DFT results

1. NaScO2 [R-3m, no. 166]: DFT-PBEsol V/N 14.1 Å3/atom; vs experimental value: volume = 11.77 Å³/atom (diffraction)
2. C26H17F2NO4 [P-1, no. 2]: rVV10 V/N 9.7 Å3/atom; vs experimental value: volume = 10.11 Å³/atom (173 K, diffraction)
3. Al2NiAg3 [C2/m]: DFT (LDA) density of states within about 0.2 eV of the Fermi energy 0.341 states/eV per atom
4. CdHgSe2 [P-4m2, no. 115]: TM formation energy -0.32 eV per atom
5. In2Al4As5P [P3m1, no. 156]: SevenNet-l3i5 (machine-learned potential) compression modulus 59 GPa
6. Ag3Sn [P63/mmc, no. 194]: DFT-PBEsol density of states within about 0.2 eV of the Fermi energy 0.260 states/eV per atom, total energy with respect to the Pmmn structure 8.39 meV/atom
7. GaAl7P2As6 [Pm, no. 6]: DFT-HSE06 (remark: doubtful) effective mass of electrons 0.32 mₑ
8. Hg4Te2SSe [Cm, no. 8]: WC calculated bandgap 0.00 eV
9. NaVO2 [P2/c, no. 13]: DFT-PBEsol total magnetic moment per atom 0.00 Bohr magnetons per atom
10. BaMgCu2P2 [P-3m1, no. 164]: r2SCAN+D3(BJ) density of states within about 0.2 eV of the Fermi energy 0.076 states/eV per atom
11. CsVSb [P4/nmm]: SevenNet-l3i5 (machine-learned potential) (remark: without LO-TO splitting) highest phonon wavenumber at q = 0 (without LO–TO splitting) 193 1/cm
12. Ge2H6O2S [Cmcm, no. 63], uniaxial strain ∥ [010]: -0.75%: rVV10 V/N 13.6 Å3/atom